First-principles data

| crystal | symmetry | case | experiment | functional | result |
|---|---|---|---|---|---|
| 3C-SiC | F-43m | -2.4% uniaxial strain along [110] | unstrained SiC (cubic, F-43m): smallest direct gap 6.0 eV (300 K) | GW (G0W0 from PBE) | computed smallest direct gap 5.371 eV |
| rocksalt ScP | - | - | - | GGA-PBEsol | density of states within about 0.2 eV of the Fermi level 0.133 states/eV per atom; Drude plasma energy (mean over directions) 3.246 eV; resistivity times mean free path, ρλ (mean over directions) 35.04 10⁻¹⁶ Ω m² |
| B2 AuZn | Pm-3m | - | volume 16.23 Å³/atom (diffraction) | rev-vdW-DF2 | volume 16 Å³/atom |
| GeSi$_3$ | P3m1 | +0.8% (0001) biaxial strain | - | AM05 | mean electron effective mass 0.28 m_e |
| MgCdSe$_2$ | P3m1 | - | - | GGA-PBEsol | formation energy -0.9 eV/atom |
| VAl3 | I4/mmm | on the lattice of NbAl3 | - | GGA-PBEsol | density of states within about 0.2 eV of the Fermi level 0.236 states/eV per atom; mean Fermi velocity 2.068 10⁵ m/s |
| NbTa2CN2 | P-6m2 | - | - | PET-OMat-S (machine-learned potential) | shear modulus (Hill average) 195.2 GPa; Young's modulus (Hill average) 484.4 GPa; elastic constant C11 558.1 GPa; elastic constant C12 166.1 GPa; elastic constant C13 163.1 GPa; elastic constant C33 723.4 GPa |
| AgAl$_3$ | Pm$\bar{3}$m | - | - | PET-OMAD-S (machine-learned potential) | shear modulus (Hill average) 33.17 GPa; Young's modulus (Hill average) 88.73 GPa; elastic constant C11 127.9 GPa; elastic constant C12 72.49 GPa; elastic constant C44 37.40 GPa; Poisson's ratio (Hill average) 0.337 |
| YAlN2 | P3m1 | +1.5% biaxial strain in the (0001) plane | - | GW (G0W0 from PBE) | computed smallest direct gap 3.078 eV |
| rhombohedral Al$_4$C$_3$ | - | 12 GPa | Al4C3 (R-3m) at ambient pressure: band gap 3.0 eV (approximate value) | HSE | computed band gap 2.2 eV |
| collapsed tetragonal CaFe$_2$As$_2$ | - | - | - | GGA-PBEsol | volume 16 Å³/atom |
| c-BN | - | - | - | r²SCAN+rVV10 | energy relative to the wurtzite structure -19.49 meV/atom |